Simulation summary

[MACE-MPA-0 (machine-learned potential)] CsY2TlS4 in P-6m2, #187: lowest optical phonon at the zone centre (negative if imaginary) = 36.87 cm⁻¹
[G0W0+BSE] c-BAs, uniaxial [001] strain of +2%: refractive index at 589 nm with excitons = 3.390; vs experiment: unstrained BAs (F-43m): refractive index 3.02 (single crystal, at 778 nm, Brewster angle)
[PBEsol] InAlSTe in Pm, #6, ε_biax = +1% in the (001) plane: lattice constant a = 4.736 Å, lattice constant b = 4.080 Å, lattice constant c = 10.73 Å, density = 4.831 g/cm³, mean distance to the nearest neighbour = 2.544 Å, shortest distance from Al to its first shell of neighbours = 2.301 Å
[HSE06] Ba2Ga3Si in P6/mmm, #191, ε_biax = -3% in the (11-20) plane: theoretical band gap = 0.00 eV